DFT results

Task: estimate the DFT-r2SCAN result for Fe2GaSi (P4/mmm).
Answer: formation energy from the elements -0.07 eV atom⁻¹

Q: What does PBEsol+SOC give for the Dy-Cu-Ga compound Dy2CuGa (P4/mmm, no. 123) (under uniaxial strain of -2.25% in the [001] direction, other dimensions fixed) (remark: not the ground state)?
A: The D(E) averaged from about 0.2 eV below to about 0.2 eV above EF is 3.968 states/eV per atom, the max. atomic spin moment ms is 4.514 μB and the maximum on-site orbital magnetic moment (absolute value) is 3.228 μB.

Q: What does HSE06+D3(BJ) give for Sn3S2Se4 (P3m1)?
A: The calculated lowest direct band-gap energy E_dir is 1.728 eV.

Q: What does DSH give for cesium gadolinium telluride (CsGdTe2) (P6_3/mmc, no. 194)?
A: The max. atomic spin moment ms is 6.975 μB.

Task: estimate the SCAN result for Ir4In3Sn3 (P2/m) (remark: doubtful: it includes the strain energy of another functional's geometry).
Answer: formation energy from the elements -0.19 eV atom⁻¹

Task: estimate the AM05+SOC result for Co2Fe2Ga2IrNi (P-4m2, no. 115).
Answer: D(E) averaged from about 0.2 eV below to about 0.2 eV above EF 0.640 states/eV per atom, max. atomic spin moment ms 2.754 μB and maximum on-site orbital magnetic moment (absolute value) 0.083 μB

As measured, unstrained SnSe2 (CdI2 type (C6), P-3m1) has a smallest direct gap of 1.62 eV (direct transition, optical absorption).
Q: What does HSE06+D3 give for SnSe2 (tin diselenide) (R-3m, no. 166) (lattice fixed to that of ZrSe2)?
A: The calculated lowest direct band-gap energy E_dir is 1.458 eV, the shear modulus (VRH average) is 15.07 GPa, the VRH Young's modulus is 38.20 GPa, the elastic modulus C11 is 114.2 GPa, the elastic modulus C12 is 29.01 GPa and the elastic modulus C13 is 7.43 GPa.

When LiBr (Fm-3m) is measured, the volume is 20.81 Å³/atom (diffraction).
Task: estimate the DFT (LDA) result for rock-salt LiBr (Fm-3m).
Answer: atomic volume 18.7 Å³/atom

Task: estimate the DFT-HSE06 result for the Ta-Rh-Fe compound Ta4RhFe3 (P4/mmm, no. 123).
Answer: D(E) averaged from about 0.2 eV below to about 0.2 eV above EF 0.642 states/eV per atom, spin polarization near the Fermi level 37.50 % and max. atomic spin moment ms 2.582 μB

Q: What does DFT (LDA) give for lead hafnium sulfide (PbHfS3) (R3c, no. 161) ((0001) plane strained biaxially by -2.4%, remaining dimensions unchanged)?
A: The calculated energy gap is 0.91 eV.

Q: What does DFT-PBEsol give for ZnSnAsP (I212121) (+2.4% uniaxial strain along [100])?
A: The total energy per atom referenced to zero strain is 2.648 meV/atom and the longitudinal stress in uniaxial tension (+) or compression (−) is 1.585 GPa.

Q: What does DFT-PBEsol give for Ag4Pt4Bi (I4/mmm)?
A: The atomic volume is 16.8 Å³/atom.